CeRh [Cmcm, no. 63] by r²SCAN → Im ε_inter at ħω = 0.5 eV 42, Im ε_inter at ħω = 0.75 eV 37, Im ε_inter at ħω = 1 eV 37, Im ε_inter at ħω = 1.25 eV 33, Im ε_inter at ħω = 1.5 eV 29, Im ε_inter at ħω = 2 eV 24
Ag3Au3In2 [Pmmm, no. 47] by r²SCAN → Im ε_inter at ħω = 3 eV 4.5, Im ε_inter at ħω = 5 eV 3.9
PrNiSb2 [P4/nmm, no. 129] by r²SCAN → plasma frequency ωp 3.66 eV, rms electron group velocity at EF 4.62 ×10⁵ m/s, interconnect figure of merit ρλ 18.9 ×10⁻¹⁶ Ω m², minimum plasma frequency 2.12 eV, maximum plasma frequency 4.22 eV, figure of merit ρλ along the optimal transport axis 14.7 ×10⁻¹⁶ Ω m²
CaHfAu4 [P4/mmm, no. 123] by r²SCAN → Ca-site Vzz 0.13 ×10²¹ V/m², η of the EFG at Ca 0.00, absolute value of the nuclear quadrupole coupling constant of calcium 0.124 MHz, highest Ca NQR frequency 0.027 MHz, Hf-site Vzz -5.01 ×10²¹ V/m², η of the EFG at Hf 0.00
Sc2MgGa2 [P4/mbm] by r²SCAN → volume 19.9 Å3/atom [measured: volume = 20.07 Å³/atom (293 K, diffraction)]
Cu5GeP [P4/mmm, no. 123] by r²SCAN → width of the hyperbolic region 0.00 eV, mean imaginary dielectric constant ε₂ due to interband transitions at wavelengths of 800 to 2500 nm 21
BaSrGe [Pnma] by r²SCAN + spin-orbit coupling → hole-band spin splitting 0.00 meV, spin-splitting coefficient αVB 0.00 eV Å, conduction band spin-splitting energy 0.00 meV, coefficient α of the linear-in-k spin splitting in the conduction band 0.00 eV Å
NaHgBr3 [P-1, no. 2] by r²SCAN+rVV10 → electron band mass 0.41 mₑ
CaMgGa4 [Immm] by r²SCAN → mean Bader effective charge QB of Ca 1.33 e, mean Bader effective charge QB of Mg 1.55 e, mean Bader effective charge QB of Ga -0.72 e
Sr3BiAs [Pmmn, no. 59] by r²SCAN+rVV10 → density-of-states mass of conduction electrons 0.56 mₑ, effective density of states in the conduction band at room temperature 1.1e+19 per cm³, energy distance from the lowest conduction band to the next 0.06 eV, hole mass 0.83 mₑ, effective hole mass for density of states calculations 1.3 mₑ, effective density of states in the valence band at room temperature 3.6e+19 per cm³
WCo3 [I4/mmm] by r²SCAN → calculated energy gap including spin-orbit interaction 0.00 eV
TbMnSi [Pnma] by r²SCAN → reflectivity at 450 nm 46 %, reflectivity at 550 nm 46 %, reflectivity at 633 nm 44 %, reflectivity at 650 nm 45 %
La2YZrAs4 [P2/m, no. 10] by r²SCAN+rVV10 → Im ε_inter at ħω = 3 eV 9.7, Im ε_inter at ħω = 5 eV 9.8
C11H11ClFeSi [Cc, no. 9] by r²SCAN+rVV10 → ΔHf -0.05 eV atom⁻¹
La2Nb2O5Se2 [I4/mmm, no. 139] by r²SCAN → plasma frequency ωp 2.51 eV, rms electron group velocity at EF 4.80 ×10⁵ m/s, interconnect figure of merit ρλ 38.0 ×10⁻¹⁶ Ω m², minimum plasma frequency 0.20 eV, maximum plasma frequency 3.07 eV, figure of merit ρλ along the optimal transport axis 25.4 ×10⁻¹⁶ Ω m²
Rb2AgBrCl3 [Amm2, no. 38] by r²SCAN+rVV10 shifted to the HSE06 gap → static refractive index n(0) 1.94, ion-clamped dielectric constant 3.75, refractive index at 589 nm 1.56, double refraction at long wavelengths 0.504, birefringence at a wavelength of 589 nm 0.117, photon energy at which the direct absorption coefficient reaches 1 μm⁻¹ 1.60 eV
Mg3RhGa2 [Immm, no. 71] by r²SCAN → calculated band gap 0.00 eV
Sc2Pt4Al3 [Cmce, no. 64] by r²SCAN → plasma frequency ωp 3.11 eV, rms electron group velocity at EF 3.87 ×10⁵ m/s, interconnect figure of merit ρλ 21.6 ×10⁻¹⁶ Ω m², minimum plasma frequency 2.68 eV, maximum plasma frequency 3.52 eV, figure of merit ρλ along the optimal transport axis 17.4 ×10⁻¹⁶ Ω m²
Sc3GaB4 [Pmmm, no. 47] by r²SCAN → maximum ρλ over the transport axes 23.9 ×10⁻¹⁶ Ω m²
Sc6SiP2Te3 [C2/m, no. 12] by r²SCAN → CIE 1976 lightness 67, a* value 3, colour coordinate b* 2, C* 3
MnZr4(PO4)6 [R-3, no. 148] by r²SCAN+U → magnetisation μ0M 0.12 T
NiPd3Se6 [R3] by r²SCAN → number of 3d electrons per nickel atom in filled states 8.7, mean energy of the filled nickel 3d states measured from the Fermi level -2.34 eV, number of 4d electrons per palladium atom in filled states 8.8, mean energy of the filled palladium 4d states measured from the Fermi level -3.67 eV, number of 4p electrons per selenium atom in filled states 4.3, mean energy of the filled selenium 4p states measured from the Fermi level -3.65 eV
ZrTiRu [P4/nmm, no. 129] by r²SCAN → absolute value of the nuclear quadrupole coupling constant of titanium 3.87 MHz, highest Ti NQR frequency 0.830 MHz, Ru-site Vzz 0.23 ×10²¹ V/m², η of the EFG at Ru 0.00, absolute value of the nuclear quadrupole coupling constant of ruthenium 2.61 MHz, highest Ru NQR frequency 0.782 MHz
Ti2RuRh9 [P4/mmm, no. 123] by r²SCAN → Ti 3d projected DOS at the Fermi level (states/eV per Ti atom) 0.36, Ru 4d projected DOS at the Fermi level (states/eV per Ru atom) 1.47, Rh 4d projected DOS at the Fermi level (states/eV per Rh atom) 0.64